DFT results

Crystal & Symmetry & Method & Volume [Å³ per atom] & lab value \\
\hline
In$_2$Sn$_2$O$_7$ & Fd$\bar{3}$m, cubic & r2SCAN & 12.2 & - \\
fcc chromium & - & PBE & 11.8 & volume 12.46 Å³/atom (diffraction) \\